Calculated properties

compound	symmetry	case	lab value	functional	result
Y3InO6	R-3, No. 148	-	Y1.5In0.5O3 (alloy, Ia-3): band gap 4.7 eV (film, UV-vis transmission)	r²SCANh	calculated smallest direct gap 5.26 eV; theoretical density 5.51 g/cm³; energy relative to competing phases 8 meV/atom
CaMo2O4	I-4m2	-	-	r²SCANh	V/N 11.9 Å³/atom
Cs2WO4	Pnma	-	-	r2SCAN	bulk elastic modulus 21 GPa
BaZnBe2O4	P-62c	(10-11) surface	-	r2SCAN	surface energy γ 0.99 J m⁻²